Compound & Symmetry & System & measured & Theory & Calculated smallest direct gap [eV] \\
\hline
ordered W0.5Mo0.5S2 & Pmma & at 3 GPa & W0.5Mo0.5S2 (alloy, P63/mmc) at ambient pressure: smallest direct gap = 1.92 eV (80 K, reflectance) & GFN1-xTB (tight binding) & 1.780 \\